| Formula | Space group | Case | Method | Remark | Result | measured |
|---|---|---|---|---|---|---|
| Al2PAs | Cc, monoclinic | - | GGA-PBEsol | - | volume 21.6 Å³ per atom | - |
| RuZrPb2O6 | Pmm2, orthorhombic | - | SevenNet-0 (machine-learned potential) | - | energy of formation -1.69 eV per atom | - |
| LiK5S6 | Amm2, orthorhombic | - | GGA-PBE | - | calculated band gap 1.34 eV | - |
| half-Heusler FeTaSb | F-43m, cubic | - | GW (G₀W₀@PBE) | - | calculated band gap 0.53 eV | band gap = 0.53 eV (room-temperature FTIR reflectance) |
| LiNO3 | R-3c, rhombohedral | uniaxial strain ε = +0.75% along [11-20] | GGA-PBEsol | without LO-TO splitting | top optical phonon 1410 cm⁻¹ | unstrained LiNO3 (R-3c): highest zone-centre phonon = 1385 cm⁻¹ (single crystal, polarized Raman spectroscopy) |
| WNi | P4/mmm | -3.6% biaxial strain in the (001) plane | GGA-PBEsol | - | lowest optical phonon at the zone centre (negative if imaginary) 176.7 cm⁻¹ | - |
| MgZnSn2O6 | R3 | - | PET-OMAD-S (machine-learned potential) | - | volume 11.4 Å³ per atom | - |
| SnZr2SrBa2O9 | P3m1, trigonal | ε_biax = +2% in the (0001) plane, all other strains zero | rigid-ion Morse (force field) | - | energy relative to the unstrained cell 13.50 meV/atom; mean in-plane stress, positive in tension 7.149 GPa | - |
| W2Cr2V2Si5 | Ibam, orthorhombic | - | GGA-PBE | - | volume 13.2 Å³ per atom | - |
| NbC | P63mc, hexagonal | - | GGA-PBEsol | - | density 7.004 g/cm³; mean distance to the nearest neighbour 2.110 Å; lattice constant a 3.647 Å; lattice constant c 12.96 Å; mean distance from the Nb site to its 4 nearest neighbours 2.128 Å | NbC (B1 (NaCl), Fm-3m): density = 7.79 g/cm³ |
| ZnHgSTe | P-4m2, tetragonal | - | r2SCAN meta-GGA | - | energy of formation -0.43 eV per atom | - |
| SnGe2SiO8 | P2 | - | GGA-PBE | - | energy of formation -1.80 eV per atom | - |
| Ni3Ru3WTi | Pmm2, orthorhombic | under biaxial strain of +4.5% in the (100) plane | PET-OMat-S (machine-learned potential) | - | volume 13.5 Å³ per atom | - |
| FeNi | C2/m, monoclinic | uniaxial strain ε = +1.6% along [001] | WC | - | calculated band gap 0.00 eV | - |
| Ga7N4P3 | R3m, rhombohedral | - | GGA-PBEsol | - | volume 14.8 Å³ per atom | - |
| MnFe2Ni9 | Cmmm | +1.6% biaxial strain in the (001) plane, other dimensions held | GGA-PBEsol | - | mean distance to the nearest neighbour 2.479 Å; shortest distance from Mn to its first shell of neighbours 2.510 Å; longest distance from Mn to its first shell of neighbours 2.536 Å | - |